First-principles data

formula  symmetry  case  method  remark  ionization potential (IP) [eV]  measured
InGaAl2N4  P3m1  (11-20) surface, 8.1 Å film  PBE  -  5.40  -
ordered CsBr0.5Cl0.5  R-3m, rhombohedral  (11-20) face, film thickness 5.0 Å  HSE06@PBE  -  6.40  -
ZnTe  F-43m, cubic  (110) face, film thickness 4.3 Å  rev-vdW-DF2  -  5.47  ionisation energy = 5.76 eV ((110) face)
scheelite-type TcRbO4  -  (001) face, film thickness 6.5 Å  LDA  -  7.72  -
Hf2ZrS3Se3  -  neutral Zr-on-Hf antisite (next to 2 S and 4 Se) in a sheet, 27-atom cell  r2SCAN  -  6.12  -
TcAgO4  I4_1/a, tetragonal  (001) face, film thickness 11.1 Å  rSCAN  -  7.05  -
BiSb3S3Te3  Cm  sheet, 2 layers  PBE+D3(BJ)  doubtful  4.33  -
AlOCl  Pmmn, orthorhombic  2D sheet, 1 ML  r²SCAN+D4  -  8.22  -
2H-WTe2  -  2D sheet, 2-layer  PBE  -  4.62  -
ordered W0.5Mo0.5O2  Cm, monoclinic  2D sheet, 3-layer  PBEsol+U  -  6.43  -
ordered In0.5Ga0.5N  R3m, rhombohedral  (11-20) face, film thickness 8.5 Å  HSE06@PBE  -  6.06  -
ordered AlP0.6As0.4  R3m, rhombohedral  (11-20) face, film thickness 5.9 Å  r2SCAN  -  5.69  -
GaInScN3  P3m1, trigonal  (11-20) face, film thickness 9.5 Å  PBEsol  -  4.53  -
GaSe  -  2D sheet  PBE  -  5.80  -
Sb2Te3  R-3m, rhombohedral  2D sheet, 3-layer  LDA  -  4.87  -
GaSb  -  (110) thin film, approximately 11 Å thick, with Bi on the outermost Sb sites  PBE  -  4.10  -
MoSeTe  P6_3mc, hexagonal  2D sheet, 2-layer  PBE  doubtful  5.51  -
Cd3SeS2  Imm2, orthorhombic  (100) face, film thickness 6.3 Å  r²SCAN+D3(BJ)  -  6.02  -
ordered In0.2Ga0.6Al0.2As  Cm, monoclinic  (010) face, film thickness 4.1 Å  PBE  -  5.30  -
gamma-InSe  R3m  sheet, 1 layer  HSE06  -  6.51  -
3C-SiC  F-43m, cubic  (110) face, d_slab = 6.2 Å, hydrogen termination  HSE06@PBE  -  5.77  -
GaTe  -  antimony incorporated on the tellurium sublattice (SbTe) in a sheet, 1 in every 18 substituted  r2SCAN  -  5.43  -
zinc-blende AlN  -  (110) face, film thickness 10.9 Å  r²SCAN+D3(BJ)  -  5.80  AlN (P63mc): ionisation energy = 9.5 eV (air-exposed epitaxial film, unchanged after sputter and anneal, synchrotron ARUPS)
rock-salt MgS  Fm-3m  (001) surface, 13.1 Å film  PBE  -  5.52  -
SrHBr  P4/nmm, tetragonal  (100) face, film thickness 10.5 Å  HSE06@PBE  -  5.95  -
ordered In0.5Ga0.5Se  R3m, rhombohedral  2D sheet, 2-layer  HSE06@PBE  doubtful  5.76  -
ZrSnS2Se2  Pm  sheet, 3 layers  HSE06  doubtful  6.46  -
alpha-InCuSe2  -  (110) face, film thickness 6.1 Å  HSEsol  -  5.91  InCuSe2 (I-42d): ionisation energy = 5.65 eV (single crystal, (011) face, photoelectron spectroscopy)
ordered In0.8Al0.2P0.4As0.6  C2, monoclinic  (100) face, film thickness 14.0 Å  PBE  -  4.27  -
AlH3  R-3c  (11-20) surface, 9.0 Å film  PBE0@PBE  -  7.67  -
corundum-type In2O3  -  (0001) face, film thickness 9.8 Å  PBE  -  6.38  In2O3 (Ia-3): ionisation energy = 8.15 eV
HfO2  Pbca  (001) surface, 15.2 Å film  optB88-vdW  -  7.59  -